In experiments on CaSi2 (P-3m1), the volume is 22.25 Å³/atom (diffraction). According to PBE, tetragonal CaSi2 has an average volume per atom of 20.8 A^3/atom. At the PBE level, La2HgPbSi2 (space group Imm2) (+1.5% uniaxial strain along [100]) shows an average DOS within approximately ±0.2 eV of the Fermi level of 0.363 states/eV per atom. At the GW (G₀W₀@PBE) level, B3AlN4 (space group P3m1) shows a calculated bandgap energy of 5.05 eV. At the PET-OMat-S (machine-learned potential) level, CaAu2Cd (space group Fm-3m) (on the lattice of CaPd2Cd) shows a bulk elastic modulus of 106 GPa. According to r2SCAN, cubic Laves phase Au2Pb (+2.4% biaxial strain in the (110) plane) has an average in-plane stress (tensile positive) of 2.250 GPa. According to PBE, Ta2Se5 (space group I4/mmm) (on the lattice of Ta2S5) has an average DOS within approximately ±0.2 eV of the Fermi level of 0.450 states/eV per atom. At the PBEsol level, WMo (space group Pmm2) (+1.2% uniaxial strain along [010]) shows an average volume per atom of 15.6 A^3/atom. In the lab, LuHg (Pm-3m) shows a volume of 23.46 Å³/atom (diffraction). According to PBE, CsCl-type LuHg has an average volume per atom of 24.3 A^3/atom. According to PET-OMat-S+D3(BJ) (machine-learned potential), Na2Zn2O3 (space group P43212) (-1% biaxial strain in the (100) plane) has a strain energy E_s of 0.816 meV per atom and an average in-plane stress (tensile positive) of -1.068 GPa. At the MACE-MPA-0 (machine-learned potential) level, orthorhombic LaScO3 (space group Pnma) (+1.5% uniaxial strain along [100]) (remark: without LO-TO splitting) shows an ω_max(Γ) of 616 cm-1. According to MACE-MPA-0 (machine-learned potential), Al5P3As2 (space group R3m) (-1% uniaxial strain along [0001]) has a lowest ω_opt(Γ) (< 0 if imaginary) of 62.79 cm-1. According to PET-OMat-S (machine-learned potential), V2CrTa3C6 (space group C2/m) has an isotropic shear modulus μ (Hill approximation) of 175.1 GPa and a Young's modulus (Voigt–Reuss–Hill average) of 429.7 GPa. At the PBE level, PbGe7 (space group P3m1) (+1.2% uniaxial strain along [1-100]) (remark: doubtful) shows a strain energy E_s of 0.977 meV per atom. According to r2SCAN, Ti4PdNi3Si4 (space group Pm) has a mass density of 6.055 g/cm^3, a nearest-neighbor distance averaged over all atoms of 2.403 Å, a unit-cell parameter a of 6.187 Å, a lattice constant b of 3.669 Å, a lattice constant c of 7.084 Å and a cell angle beta (conventional cell) of 90.47 degrees. At the rev-vdW-DF2 level, W3MoTe8 (space group Pmm2) (+3% biaxial strain in the (010) plane) shows an average in-plane stress (tensile positive) of 4.141 GPa. According to r2SCAN, a 2D sheet of ZnSnBr6 (+1% biaxial strain in its plane) has an electron affinity χ of 4.98 eV.